First-principles data

K<sub>2</sub>LuTe<sub>2</sub>Cl (P6<sub>3</sub>/mmc, #194) by r²SCAN+rVV10 -> volume per atom 32.7 Å³/atom
NbNiPd intermetallic (Imm2, #44) by r²SCAN -> volume per atom 14.3 Å³/atom
RbBr<sub>2</sub> (rubidium bromide) (I4/mmm, #139) by r²SCAN+rVV10 -> volume per atom 38.1 Å³/atom
AgF<sub>2</sub> (silver fluoride) (Pbca, #61) by GGA-PBE -> volume per atom 15.4 Å³/atom [experiment: volume 13.59 Å³/atom (diffraction)]
TiO<sub>2</sub> (titanium oxide) (C2/m, #12), spin polarisation off by r²SCAN+U+rVV10 -> volume per atom 10.9 Å³/atom [experiment: TiO2 (P42/mnm): volume 10.39 Å³/atom (diffraction)]
B20 CoSi (P2<sub>1</sub>3, #198), spin polarisation off by r²SCAN -> volume per atom 10.5 Å³/atom
BaSrO2 (R-3m) by r²SCAN+rVV10 -> volume per atom 18.9 Å³/atom
P<sub>4</sub>O<sub>6</sub>S<sub>2</sub> (C2/c, #15) by r²SCAN+D4 -> volume per atom 17.1 Å³/atom
SrAuBi (P63/mmc) by r²SCAN -> volume per atom 30.0 Å³/atom [experiment: volume 28.80 Å³/atom (diffraction)]
KOsWO<sub>6</sub> (potassium osmium tungsten oxide) (Imma, #74) by r²SCAN+rVV10 -> volume per atom 14.7 Å³/atom
FeCo<sub>3</sub>Ga intermetallic (R3m, #160) by r²SCAN -> volume per atom 11.6 Å³/atom
CaAl<sub>2</sub>Se<sub>4</sub> (calcium aluminum selenide) (I422, #97) by HSEsol -> volume per atom 24.4 Å³/atom
CrF2 (P42/mnm) by r²SCAN -> volume per atom 13.8 Å³/atom [experiment: CrF2 (P21/c): volume 12.96 Å³/atom (diffraction)]
Tl3InAs2 (Ibam) by r²SCAN+rVV10 -> volume per atom 28.9 Å³/atom
LaSn intermetallic (Cmcm, #63) by GGA-PBE -> volume per atom 32.3 Å³/atom
Na<sub>3</sub>Fe<sub>2</sub>O<sub>3</sub>N (P2<sub>1</sub>, #4) by r²SCAN -> volume per atom 13.2 Å³/atom